DFT results

Task: estimate the EAM (force field) result for orthorhombic Ti-Ni-Al compound Ti$_{2}$NiAl$_{3}$ (Pmm2).
Answer: bulk modulus 85 GPa

Q: What does DFT-PBE give for FeSi-type OsSi (P2$_{1}$3)?
A: The bulk modulus is 223 GPa.

Q: What does DFT-PBEsol give for rock-salt LaP?
A: The bulk modulus is 78 GPa.
When LaP (Fm-3m) is measured, the bulk modulus is 67 GPa.

Task: estimate the DFT (LDA) result for hexagonal ZrN (zirconium nitride) (P6$_{3}$/mmc).
Answer: bulk modulus 278 GPa
As measured, ZrN (Fm-3m) has a bulk modulus of 216 GPa (single crystal, from measured single-crystal elastic constants).